Computed values

compound; symmetry; case; method; remark; vacuum work function [eV]; measured
LaY; R-3m; (10-10) surface, 6.4 Å film; DFT (PBE); -; 3.00; -
CrAs; -; (010) film, about 7 Å thick; r2SCAN meta-GGA; -; 5.05; -
TiSi; Cmmm; (100) surface, 5.4 Å film; DFT (PBEsol); -; 4.07; -
rhombohedral graphite (C); R-3m; two-dimensional structure, 1 layer; DFT-LDA; doubtful; 4.48; C (P63/mmc): work function = 4.8 eV (film, 7 layers, Kelvin probe force microscopy in ultra-high vacuum)
TiW4; C2/m; (110) surface, 8.4 Å film; DFT (PBE); -; 4.37; -
C40 NbSi2; -; (0001) surface, 4.4 Å film; DFT (PBE); -; 4.50; NbSi2 (P6222): work function = 4.19 eV (298 K)
Ag2CuSn; P21/m; (010) surface, 4.6 Å film; r2SCAN meta-GGA; -; 4.40; -
RuMnO4; Cmmm; (010) surface, 6.4 Å film; DFT (PBE); doubtful; 6.33; -
corundum-type Ti2O3; -; (0001) surface, 9.3 Å film; DFT (PBE); -; 2.98; Ti2O3 (R-3c): work function = 3.9 eV (single crystal, (10-12) face, UHV cleaved)
TaNbN2; Imm2; (100) surface, 5.9 Å film; WC; -; 3.86; -
ε-TaN; P-62m; (10-10) surface, 7.5 Å film; DFT (PBE); -; 4.29; TaN (phase not stated): work function = 4.3 eV (film, approximate, gate metal)
TiNbO4; Cmmm; (100) surface, 10.0 Å film; DFT (PBE); -; 4.73; -
HfMoCN; P3m1; (11-20) surface, 4.5 Å film; DFT-LDA; -; 3.71; -
Hf2TaNbC4; C2/m; (010) surface, 8.1 Å film; r2SCAN meta-GGA; -; 3.65; -
Co2NiCu2; Immm; (001) surface, 12.4 Å film; DFT (PBEsol); -; 4.35; -
CoNiSi2; P21; (100) surface, 13.2 Å film; DFT (PBEsol); -; 5.00; -
ullmannite-type PdSbTe; -; (001) surface, 10.0 Å film; DFT (PBE); -; 4.53; -
Au; -; thin (311)-oriented layer, about 12 Å thick, with Al for the outermost Au; DFT (PBE); -; 4.60; -
Nb2Mo3; C2/m; (100) surface, 19.4 Å film; r2SCAN meta-GGA; -; 4.00; -
W5Mo; Cmmm; (010) surface, 8.9 Å film; optB88-vdW; -; 5.05; -
Au3Cd2; C2/m; (001) surface, 14.2 Å film; PBE+D3; -; 4.35; -
FePtSi2; P21; (001) surface, 9.4 Å film; rev-vdW-DF2; doubtful; 5.13; -
V2Cl; C222; (001) surface, 17.2 Å film; DFT (PBE); -; 4.52; -
MoRuGe2; P21; (100) surface, 4.9 Å film; DFT (PBEsol); -; 4.40; -
RuNiAl2; P4/mmm; (110) surface, 10.5 Å film; r2SCAN meta-GGA; -; 4.85; -
HfTiMo2Si4; C2/m; (100) surface, 12.5 Å film; DFT (PBEsol); -; 4.02; -
O'3-NaNiO2; -; (100) surface, 10.1 Å film; DFT (PBEsol); -; 5.18; -
WMoSi4; C2/m; (100) surface, 15.6 Å film; optB88-vdW; -; 4.62; -
SrRu2As2; I4/mmm; (100) surface, 6.2 Å film; DFT (PBE); -; 3.94; -
L10 FeNi; P4/mmm; (110) surface, 5.2 Å film; DFT (PBEsol); -; 4.77; -
NbWSn2S8; Cm; sheet, 2 layers; PBE+D3(BJ); doubtful; 5.66; -
epsilon-Au3In; -; (100) surface, 4.7 Å film; r2SCAN meta-GGA; -; 4.60; -